KO2Cl (Cmcm)
functional: r²SCAN
G_H: 9.92 GPa
modulus of elasticity (Hill average): 26.17 GPa
Poisson's ratio from the Hill-averaged bulk and shear moduli: 0.320
polycrystalline longitudinal sound velocity: 3.874 km/s
transverse acoustic velocity v_T in polycrystalline form: 1.994 km/s

bismuth oxyselenide (I4/mmm, #139), +2.25% shear strain between [001] and [100]
functional: HSE
average electron effective mass: 0.19 m_e
expt.: unstrained Bi2O2Se (body-centred tetragonal, I4/mmm): electron mass 0.14 m_e (single crystal, in the basal plane, 10 K, ARPES)

C₆H₈As₂ (P2₁/c, #14)
functional: HSE06+D3
calculated minimum direct band gap: 1.834 eV
harmonic average of the effective mass of holes over crystal directions: 0.493 m_e

ordered Sc₀.₇₅In₀.₂₅N (C2/c, #15)
functional: r²SCAN
unit-cell parameter a: 11.12 Å
b-axis length: 6.440 Å
c: 5.579 Å
mass per unit volume: 5.388 g/cm^3
mean nearest-neighbour (NN) spacing: 2.232 Å
β (conventional cell): 109.4 degrees

IrAlO₄ (I4₁md, #109)
functional: vdW-DF
density of states N(E) averaged over approximately E_F ± 0.4 eV: 0.328 states/eV per atom

ordered Mg₂PdGa₀.₅Al₀.₅ (P-6, #174)
functional: MS-B86bl
remark: doubtful: it includes the strain energy of another functional's geometry
energy relative to the ordered P-6m2 structure: -1.623 meV/atom

Co₃Pd₄Ni (Pmm2, #25), -1% uniaxial strain along [010]
functional: HSE
density of states N(E) averaged over approximately E_F ± 0.2 eV: 0.391 states/eV per atom
spin polarization near E_F: -49.62 %
largest atomic spin magnetic moment: 2.439 μ_B

Ti₄MoGa (P4/mcc, #124)
functional: GGA-PBEsol
density of states N(E) averaged over approximately E_F ± 0.4 eV: 1.234 states/eV per atom
G_H: 35.21 GPa
modulus of elasticity (Hill average): 97.00 GPa
elastic stiffness constant C11: 163.8 GPa
elastic stiffness constant C12: 128.8 GPa
elastic stiffness constant C13: 98.81 GPa

Pt2Co3Ni2Al7 (P2/m), +4.5% shear strain between [010] and [100]
functional: r²SCAN
net spin moment: 0.3 μB per atom

delta-Ni2Al3 (P-3m1)
functional: r²SCAN
elastic stiffness constant C33: 312.3 GPa
elastic stiffness constant C44: 100.2 GPa
Poisson's ratio from the Hill-averaged bulk and shear moduli: 0.223
polycrystalline longitudinal sound velocity: 7.551 km/s
transverse acoustic velocity v_T in polycrystalline form: 4.511 km/s
elastic-constant Debye temperature T_D: 624.0 K

Ti₃Mg (Pm-3m, #221)
functional: GGA-PBEsol
lowest zone-center optical phonon frequency (negative if imaginary): 171.7 1/cm

Na2TlAsO4 (I-42m)
functional: r²SCAN
average volume per atom: 15 Å^3/atom

Cs₂CaMn₂Te₄ (C2/m, #12), +0.8% biaxial strain in the (010) plane
functional: GGA-PBEsol
largest atomic spin magnetic moment: 3.944 μ_B
E(ε) − E(0): 0.553 meV/atom
average of the two in-plane principal stresses (tension taken as positive): 0.350 GPa

Ru₂CoPt₄Cu (P4/mmm, #123), -0.5% biaxial strain in the (001) plane
functional: r²SCAN
remark: doubtful
orbital magnetic moment μ_L of the most magnetic species: 0.077 μ_B
E(ε) − E(0): 0.672 meV/atom
average of the two in-plane principal stresses (tension taken as positive): -1.373 GPa

PbIn₂Te₄ (I422, #97), on the lattice of BaIn2Te4
functional: HSE
average electron effective mass: 0.19 m_e

NaAuSe (Cmme, #67)
functional: DD-RSH-CAM
calculated band gap: 3.4 eV